When VCr2 (space group No. 139) is calculated with r2SCAN meta-GGA, the volume per atom is 11.9 Å³ per atom.
When Cu2AuIn (space group No. 123) is calculated with optPBE-vdW, the volume per atom is 16.2 Å³ per atom.
When Rb2AuH5 (space group No. 107) is calculated with WC, the volume per atom is 19.3 Å³ per atom.
When CaY2Pt3 (space group No. 123) is calculated with DFT (PBEsol), the volume per atom is 20.6 Å³ per atom.
We ran DFT-LDA on GaSbSSe2 (space group No. 156) and found that its volume per atom is 22.2 Å³ per atom.
We ran DFT (PBEsol) on TiIrRhGa (space group I-4m2) and found that its volume per atom is 14.0 Å³ per atom.
When Ga2NAs (space group No. 160) is calculated with DFT (PBEsol), the volume per atom is 16.7 Å³ per atom.
When W2TaAl (space group No. 131) is calculated with PET-OMAD-S (machine-learned potential), the volume per atom is 15.8 Å³ per atom.
When Ga4P2AsSb (space group P-42m) is calculated with r2SCAN meta-GGA, the volume per atom is 22.9 Å³ per atom.
When monoclinic NO2 is calculated with rVV10, the volume per atom is 12.8 Å³ per atom. Experimentally, NO2 (P21/c) has a volume of 13.54 Å³/atom (228 K, diffraction).
When BeHF (space group No. 24) (-3% biaxial strain in the (100) plane) is calculated with DFT (PBEsol), the volume per atom is 9.9 Å³ per atom.
When Sr2IrRuFe2Si4 (space group No. 21) is calculated with DFT (PBEsol), the volume per atom is 16.9 Å³ per atom.
We ran HSE12s on CoCuTi2 (space group No. 44) (remark: doubtful: it relaxed to a cell whose proportions differ from the given one's by over 8%) and found that its volume per atom is 13.7 Å³ per atom.
We ran PET-OMAD-S (machine-learned potential) on ordered AlP0.4As0.4Sb0.2 (space group No. 44) and found that its volume per atom is 22.9 Å³ per atom.
We ran PET-MAD-S 1.6 (machine-learned potential) on AlGaNb2O8 (space group Cm) and found that its volume per atom is 12.1 Å³ per atom.
We ran SOGGA on NbZr2Zn3 (space group P4/mmm) and found that its volume per atom is 16.9 Å³ per atom.